tetragonal BaO2 (I4/mmm)
functional: SevenNet-0+D3(BJ) (machine-learned potential)
V/N: 17 A^3/atom
expt.: volume 16.33 Å³/atom (diffraction)

R8 Si (R-3), +0.5% uniaxial strain along [0001]
functional: PET-OMAD-S (machine-learned potential)
V/N: 18 A^3/atom
expt.: unstrained Si (Fd-3m): volume 20.02 Å³/atom (diffraction)

Ti₂CN (P4/mmm), -1% axial strain in the [100] direction
functional: GGA-PBEsol
V/N: 10 A^3/atom

InAlO₃ (R3c), biaxial ε_∥ = -0.5%, (101̄0) plane
functional: DFT-LDA
V/N: 10 A^3/atom

RhCoAl₂ (C2/m)
functional: PW91
remark: not the ground state
V/N: 13 A^3/atom

KLiNb2O6 (R3)
functional: MACE-MPA-0 (machine-learned potential)
V/N: 13 A^3/atom

Ga₂NP (P3m1)
functional: GGA-PBE
V/N: 16 A^3/atom

Fe₂CoAu (P4/mmm), biaxial ε_∥ = -4.5%, (110) plane
functional: EAM (force field)
V/N: 12 A^3/atom

CoCuTe₄ (P2₁/c)
functional: PET-OMAD-S (machine-learned potential)
V/N: 22 A^3/atom

tantalum(III) nitride (TaN) (P6₃/mmc), biaxial ε_∥ = -1%, (112̄0) plane
functional: GGA-PBE
V/N: 11 A^3/atom
expt.: unstrained TaN (P63/mmc): volume 9.89 Å³/atom (diffraction)

CsPbSnF₅ (Fmmm)
functional: DFT-LDA
V/N: 18 A^3/atom

tetragonal lithium metaborate
functional: MACE-MPA-0 (machine-learned potential)
V/N: 7 A^3/atom
expt.: LiBO2 (P21/c): volume 9.26 Å³/atom (diffraction)

Ge₇Sn (Cm)
functional: GFN1-xTB (tight binding)
V/N: 25 A^3/atom

Mg₃Se₂Te (P3m1), biaxial ε_∥ = -0.75%, (0001) plane
functional: GGA-PBEsol
V/N: 28 A^3/atom

BaPbSn₂O₆ (P4/mmm)
functional: PET-OMAD-S (machine-learned potential)
V/N: 14 A^3/atom

ScGdO₃ (P3m1)
functional: MACE-MPA-0 (machine-learned potential)
V/N: 13 A^3/atom
expt.: ScGdO3 (Pnma): volume 12.47 Å³/atom (diffraction)